DFT results

intermetallic Ni₈Ga (I4/mmm, #139)
functional: r2SCAN+rVV10
atomic volume: 10.6 Å^3/atom

GaAl₄BAs₆ (P3m1, #156)
functional: r²SCAN
atomic volume: 21.4 Å^3/atom

YGeTaO₆ (P312, #149), ε_biax = -3% in the (0001) plane
functional: N12
atomic volume: 11.6 Å^3/atom

alpha-TiAu, ε_biax = +1% in the (001) plane
functional: r²SCAN
atomic volume: 17.0 Å^3/atom
measured: unstrained TiAu (Pm-3m): volume 17.23 Å³/atom (diffraction)

YNiIn (C2/m)
functional: PBEsol
atomic volume: 20.1 Å^3/atom

Sr₂Mg₂ZnIn₃Si₄ (Cm, #8)
functional: PET-OMat-S (machine-learned potential)
atomic volume: 22.9 Å^3/atom

HgAsSb (P3m1, #156), ε_biax = -1% in the (0001) plane
functional: r²SCAN
atomic volume: 27.1 Å^3/atom

Cu2Nb2O7 (C2/m)
functional: r²SCAN
atomic volume: 13.5 Å^3/atom

Ta₂MoSi₂ (tantalum molybdenum silicide) (P4/mbm, #127)
functional: BEEF-vdW
atomic volume: 15.4 Å^3/atom

CaCu₂O₃ (calcium copper oxide) (Pmmn, #59)
functional: r²SCAN
atomic volume: 12.2 Å^3/atom

MAX-phase Zr₂InN, uniaxial strain ε = +0.5% along [0001]
functional: r²SCAN
atomic volume: 17.5 Å^3/atom

intermetallic Y₂Pt (Pnma, #62), ε_biax = +2% in the (100) plane
functional: r²SCAN
atomic volume: 25.7 Å^3/atom

ZnGa₂SiO₆ (P-6m2, #187)
functional: r2SCAN+D3(BJ)
atomic volume: 10.3 Å^3/atom

InTe₂ (indium telluride) (P-3m1, #164)
functional: MS-B86bl
atomic volume: 30.0 Å^3/atom

Zn2SSe (Cm)
functional: PET-OMat-S (machine-learned potential)
atomic volume: 21.9 Å^3/atom

In₄GaN₅ (indium gallium nitride) (I-4, #82), ε_biax = +2.4% in the (001) plane
functional: GFN1-xTB (tight binding)
atomic volume: 16.7 Å^3/atom